DFT results

cupric oxide (space group P4_2/mmc)
functional: DFT-LDA
remark: without LO-TO splitting
maximum zone-center phonon frequency (no LO-TO splitting): 577 cm^-1
measured: CuO (monoclinic (tenorite), C2/c): highest zone-centre phonon = 625 cm⁻¹ (powder, 300 K, Raman spectroscopy)

simple cubic Ge (space group Pm-3m)
functional: revPBE+SOC
D(E) averaged from about 0.2 eV below to about 0.2 eV above E_F: 0.489 states/eV per atom
Fermi velocity averaged over the Fermi surface: 13.95 10⁵ m/s

Ge5SiN8 (space group I-4), +2% (001) biaxial strain, out-of-plane dimension fixed
functional: r2SCAN meta-GGA
mean nearest-neighbour distance: 1.824 Å
distance from nitrogen to the closest atom in its first coordination shell: 1.771 Å
maximum first-shell bond length around nitrogen: 1.888 Å

strontium germanate (space group R32), pressure: 5 GPa
functional: DFT-LDA
m_h* (harmonic average over directions): 2.154 m_e